| Crystal | Space group | Case | Method | Remark | Result | experiment |
|---|---|---|---|---|---|---|
| Sc$_{3}$Pd$_{2}$Al$_{2}$Ga$_{2}$ | Pm, no. 6 | - | LDA | doubtful: it includes the strain energy of another functional's geometry | energy of mixing from Sc3Pd2Ga4 and Sc3Pd2Al4 in the P-6 structure -19.41 meV/atom | - |
| (110)-oriented Ni$_{3}$Te$_{2}$Se$_{4}$ surface | C2/m, no. 12 | film thickness 3.6 Å | PBEsol | - | work function 4.75 eV | - |
| (0001)-oriented Pt$_{3}$In surface | P6$_{3}$/mmc, no. 194 | film thickness 6.9 Å | r2SCAN | doubtful | density of states within about 0.2 eV of the Fermi level 1.003 states/eV per atom | - |
| HfZr7N8 | C2/m | C substituting for N (site 4 of 4), 1 in 24 | r2SCAN | - | lattice constant a 5.612 Å; lattice constant b 3.240 Å; lattice constant c 21.27 Å; mean distance from the doped site to its 6 nearest neighbours 2.268 Å; change in volume per atom 0.338 % | - |
| Pd$_{4}$NiCuSn$_{2}$ | Pmmm, no. 47 | neutral point defect $\mathrm{Pd_{Sn}}$, 32-atom simulation cell | LDA | doubtful: the average over energy may be far from the value at the Fermi level itself, and can even change the other way | density of states within about 0.4 eV of the Fermi level 0.511 states/eV per atom | - |
| In$_{5}$Ga$_{2}$As$_{7}$ | Cm, no. 8 | point defect $\mathrm{Ge_{Ga}}$ (site 1 of 2), substitution level 1/6 | r2SCAN | doubtful | substitution energy 1.14 eV | - |
| InSiTe$_{3}$ | P$\bar{3}$1m, no. 162 | free-standing 2D crystal, thickness of 3 layers | r2SCAN+D3(BJ) | - | mean electron effective mass 0.28 m_e | - |
| zircon-type scandium vanadate | I4$_{1}$/amd, no. 141 | - | M06-SX | - | calculated band gap 4.88 eV | optical gap = 3.49 eV (77 K, lowest band of the luminescence excitation spectrum) |
| Sc3Pd7 | C2/m | - | MACE-MPA-0 (machine-learned potential) | - | formation energy -0.88 eV/atom | - |
| Mg2Tl | P-62m | (10-10) surface, 21.1 Å film | HSE06 | - | calculated band gap 0.00 eV | - |
| (111)-oriented Cu3Au-type Pt$_{3}$Sn surface | - | film thickness 11.6 Å | PBEsol | - | calculated band gap 0.00 eV | - |
| Ta$_{3}$VPt$_{12}$ | Fmm2, no. 42 | - | PET-OMAD-S (machine-learned potential) | - | transverse speed of sound in a polycrystal 2.257 km/s; elastic Debye temperature 304.8 K | - |